* CaIr2SiGe in P4/nmm: r2SCAN meta-GGA density of states N(E) averaged over approximately E_F ± 0.2 eV 0.450 states/eV per atom
* Sc4Ge2O in I4/mmm, In at the Ge position, site fraction 1/10: DFT-LDA density of states N(E) averaged over approximately E_F ± 0.4 eV 0.772 states/eV per atom
* VPd3 in Pm-3m, Ge substituting for Pd, 1 in 24: DFT-LDA (remark: doubtful) density of states N(E) averaged over approximately E_F ± 0.4 eV 1.039 states/eV per atom, net magnetic moment of the simulation cell (spin only) 13.07 μB
* RaSr2F6 in I4/mmm, (100) face, slab thickness = 6.3 Å: r2SCAN+rVV10 γ_surf 0.65 J m-2
* NiAs-type scandium monotelluride, Mg at the Sc position, with 25% magnesium: r2SCAN meta-GGA density of states N(E) averaged over approximately E_F ± 0.4 eV 0.636 states/eV per atom
* CrB-type niobium monoboride in Cmcm, Cl at the B position, site fraction 1/14: SCAN+rVV10 density of states N(E) averaged over approximately E_F ± 0.4 eV 0.341 states/eV per atom
* ZrIr6Al5 in Cmmm: MACE-MPA-0 (machine-learned potential) volume per atom 14.5 Å3/atom
* NbNi2Si2 in I4/mmm: GGA-PBEsol elastic modulus C33 334.9 GPa, elastic modulus C44 91.58 GPa, ν (Hill average) 0.316, longitudinal sound velocity v_l (polycrystalline) 6.833 km/s, polycrystalline transverse sound velocity 3.545 km/s, elastic Debye temperature θ_D 506.9 K
* Cr3B2 in P4/mbm, (101) surface, 7.6 Å film: HSE06 hybrid DFT calculated band gap E_g 0.00 eV [measured: bulk Cr3B2 (phase not stated): band gap = 0 eV (metallic, no gap)]
* ordered Cs0.5Rb0.5YSe2 in P-6m2, (11-20) face, slab thickness = 10.4 Å: N12-SX electron affinity (EA) 1.66 eV
* Sc3Au2CuZn3 in P31m, neutral H at an interstitial site, 27-atom cell, chemical potentials of the pure elements: GGA-PBEsol formation energy E_f -0.20 eV
* ordered Hf0.25Ti0.75Si in Pmc21, (110) face, slab thickness = 8.3 Å: r2SCAN meta-GGA calculated band gap E_g 0.00 eV
* Hf2GaN in P63/mmc: GGA-PBEsol density of states N(E) averaged over approximately E_F ± 0.4 eV 0.308 states/eV per atom
* ordered PbSe0.25Te0.75 in Pm, Sn at the Pb position (site 3 of 4), site fraction 1/16: r2SCAN meta-GGA a-axis lattice constant 7.721 Å, cell length b 4.455 Å, cell length c 8.069 Å, mean dopant-site bond length (CN = 6) 3.250 Å, relative change in volume per atom -0.144 %
* CaAgCuSi2 in I-4m2, (100) surface, 6.2 Å film: r2SCAN+rVV10+SOC calculated band gap E_g 0.00 eV
* BeSnPAs in I212121, Pb at the Sn position, site fraction 1/10: r2SCAN meta-GGA a-axis lattice constant 5.515 Å, cell length b 5.518 Å, cell length c 11.11 Å, mean dopant-site bond length (CN = 4) 2.644 Å, relative change in volume per atom 0.469 %
* Zn2OSe in I-42d, (110) face, slab thickness = 3.6 Å: HSE06 hybrid DFT γ_surf 0.26 J m-2
* ScAgSe2 in P-421m: HSE06 hybrid DFT calculated width of the largest electronic gap close to E_F 1.380 eV, calculated electronic gap between occupied and empty levels 1.380 eV
* ordered GaSe0.75S0.25 in Cm, free-standing 2D crystal, 2L: r2SCAN+D3(BJ) cleavage energy 0.27 J m-2
* AgInSeTe in Cc, (010) face, slab thickness = 4.4 Å: TASK electron affinity (EA) 3.26 eV
* BaLaBi in I4/mmm, neutral La interstitial, cell size N_atoms = 30: OFR2 density of states N(E) averaged over approximately E_F ± 0.4 eV 1.078 states/eV per atom
* Ag9Cu in Pmmm, (110) face, slab thickness = 6.9 Å: HSE06 hybrid DFT (remark: doubtful) density of states N(E) averaged over approximately E_F ± 0.2 eV 0.207 states/eV per atom
* FePt2, (10-10)-oriented slab, thickness t ≈ 13 Å: SOGGA calculated band gap E_g 0.00 eV
* FeNi4Zn3 in P4/mmm, Pt at the Ni position (next to 4 Ni and 8 Zn), with 25% platinum: r2SCAN meta-GGA density of states N(E) averaged over approximately E_F ± 0.4 eV 0.449 states/eV per atom, spin polarization around the Fermi energy -34.66 %, net magnetic moment of the simulation cell (spin only) 3.989 μB, largest atomic spin magnetic moment 3.107 μB
* PdZn5 in P-62m, (10-10) face, slab thickness = 12.2 Å: r2SCAN meta-GGA mean nearest-neighbour distance 2.614 Å, slab thickness d between the centres of the outermost atoms 10.66 Å, shortest nearest-neighbor distance 2.571 Å
* cubic antiperovskite Ca3SiO, P at the Si position, site fraction 1/7: HSE06 hybrid DFT calculated width of the largest electronic gap close to E_F 0.543 eV, calculated electronic gap between occupied and empty levels 0.000 eV [measured: undoped Ca3SiO (Pnma): band gap = 0.87 eV (powder, diffuse reflectance)]
* Sc5FeZn4 in P4/mmm, (110) face, slab thickness = 6.8 Å: HSE12 (remark: doubtful) electron work function 3.92 eV
* ZrVO4 in P2/c, neutral H at an interstitial site, 24-atom cell, chemical potentials of the pure elements: GGA-PBEsol formation energy E_f 0.53 eV
* MgCuSi in P31m, Ge at the Si position (next to 6 Cu and 3 Mg), site fraction 1/9: r2SCAN meta-GGA density of states N(E) averaged over approximately E_F ± 0.4 eV 0.375 states/eV per atom
* CoPt4 in R-3m: GGA-PBEsol softest optical mode frequency at q = 0 (negative if unstable) 46.74 cm^-1
* Ti2Te3 in C2/m, (001) face, slab thickness = 17.3 Å: HSE06 hybrid DFT (remark: doubtful: it includes the strain energy of another functional's geometry) γ_surf 0.24 J m-2
* Ba2ZnO2Cl2 in C2/m, Sb substituting for Zn, 1 in 6: r2SCAN+D3(BJ) net magnetic moment of the simulation cell (spin only) 1 μB, largest atomic spin magnetic moment 0.125 μB